compound; symmetry; system; method; remark; result; experiment
Ca6VCo3O12; C2; -; r2SCAN meta-GGA; -; net magnetization 0.1 μB per atom; -
wurtzite InN; P63mc; +3% uniaxial strain along [0001]; DFT (PBE); -; "E(ε) − E(0) 7.527 meV/atom; σ (uniaxial, tension positive) 5.263 GPa"; -
scrutinyite-type SnO2; -; -; DFT (PBE); -; wavenumber of the lowest-lying optical phonon at the Brillouin zone centre (negative if imaginary) 133.7 1/cm; -
Li2SnN2; No. 164; +1.5% uniaxial strain along [0001]; DFT (PBEsol); -; static dielectric constant ε_0 17; -
LaBaAlTiO6; F-43m; -; SCAN; doubtful; electron effective mass 1.65 m₀; -
ZrGe2Si3N8; No. 5; -; rSCAN; -; volume 11 Å³/atom; -
Fe4GeSi3; R3; +3% biaxial strain in the (0001) plane; r2SCAN meta-GGA; doubtful: it includes the strain energy of another functional's geometry; E(ε) − E(0) 32.92 meV/atom; -
Rb3ScCl6; Fm-3m; -; AM05; -; volume 35 Å³/atom; volume = 30.52 Å³/atom (293 K, diffraction)
Al2Cu; No. 123; -; WC; -; volume 16 Å³/atom; Al2Cu (I4/mcm): volume = 14.96 Å³/atom (diffraction)
Hf2Ge; I4/mcm; +1% biaxial strain in the (001) plane; DFT (PBE); -; "lattice constant a 6.698 angstrom; c-axis length 5.293 angstrom; ρ 12.02 g/cm³; nearest-neighbor distance averaged over all atoms 2.787 angstrom; shortest center-to-vertex distance in the Hf coordination polyhedron 2.858 angstrom; longest center-to-vertex distance in the Hf coordination polyhedron 3.582 angstrom"; unstrained Hf2Ge (CuAl2 type, I4/mcm): a = 6.574, c = 5.361 Å
W3MoS8; No. 187; -; PBE+D3(BJ); -; volume 17 Å³/atom; -
rock-salt CaTe; -; -; DFT-LDA; -; "Poisson's ratio (Voigt–Reuss–Hill average) 0.245; longitudinal wave speed c_L in a polycrystal 4.178 km/s; polycrystalline transverse sound velocity 2.428 km/s; Θ_D (elastic) 257.8 K"; -
PaOBr3; No. 12; +3.6% shear strain between [100] and [010]; r²SCAN+D3(BJ); doubtful; directionally averaged hole effective mass (harmonic mean) 2.105 m₀; -
ScB3N4; No. 25; -; PBE+D3(BJ); -; volume 11 Å³/atom; -
Cd3HgS4; Cmmm; -; DFT (PBEsol); -; E_f -0.4 eV/atom; -
V6PtSi; No. 200; -2.25% biaxial strain in the (001) plane; DFT (PBEsol); -; calculated bandgap energy 0.0 eV; -